Computed values

## orthorhombic intermetallic MnFe3Pd3Ni [Pmm2, orthorhombic], +1.6% biaxial strain in the (001) plane
GGA-PBEsol results
mean atomic volume: 13.1 Å3/atom

## MgZn3Hg2Te6 [C2]
PET-OMat-S (machine-learned potential) results
mean atomic volume: 32.6 Å3/atom

## Ta2W3Mo2 [R-3m]
PET-MAD-S 1.6 (machine-learned potential) results
mean atomic volume: 16.4 Å3/atom

## monoclinic cesium potassium silver carbide CsK2Ag3C6 [C2/m, monoclinic]
MACE-MPA-0 (machine-learned potential) results
mean atomic volume: 26.8 Å3/atom

## cubic intermetallic Pd3In [Pm-3m, cubic], +1.2% biaxial strain in the (110) plane
rSCAN results
mean atomic volume: 16.2 Å3/atom

## tetragonal ordered GaP0.4As0.2Sb0.4 [I-4m2, tetragonal], -2% biaxial strain in the (001) plane
r²SCAN results
mean atomic volume: 23.4 Å3/atom

## In3GaN3Sb [Amm2]
r²SCAN results
mean atomic volume: 18.6 Å3/atom

## lonsdaleite Ge, +1.5% biaxial strain in the (11-20) plane
LDA results
mean atomic volume: 22.8 Å3/atom
experimental value: unstrained Ge (Fd-3m): volume = 22.63 Å³/atom (diffraction)

## tetragonal nickel boride Ni2B [I4/mcm, tetragonal], +1% uniaxial strain along [001]
AM05 results
mean atomic volume: 8.5 Å3/atom
experimental value: unstrained Ni2B (I4/mcm): volume = 8.82 Å³/atom (diffraction)

## tetragonal intermetallic MnAu9Cu2 [P4/mmm, tetragonal]
PET-OMat-S (machine-learned potential) results
mean atomic volume: 16.8 Å3/atom

## trigonal ordered Rb0.5Na2.5As [P3m1, trigonal]
BEEF-vdW results
mean atomic volume: 30.1 Å3/atom

## orthorhombic intermetallic Nb4Al [Fmmm, orthorhombic], -0.75% uniaxial strain along [001]
PET-OMAD-S (machine-learned potential) results
mean atomic volume: 17.1 Å3/atom

## L12 VRh3, +1.6% biaxial strain in the (111) plane
LDA results
mean atomic volume: 13.3 Å3/atom
experimental value: unstrained VRh3 (Pm-3m): volume = 13.55 Å³/atom (diffraction)

## Ti4VSe8 [C2/m]
PET-OMat-S (machine-learned potential) results
mean atomic volume: 20.8 Å3/atom

## Cd6S2Se3Te [Cm]
MACE-MPA-0 (machine-learned potential) results
mean atomic volume: 30.0 Å3/atom

## rhombohedral potassium thallium iodide KTlI2 [R-3m, rhombohedral]
SevenNet-0 (machine-learned potential) results
mean atomic volume: 46.3 Å3/atom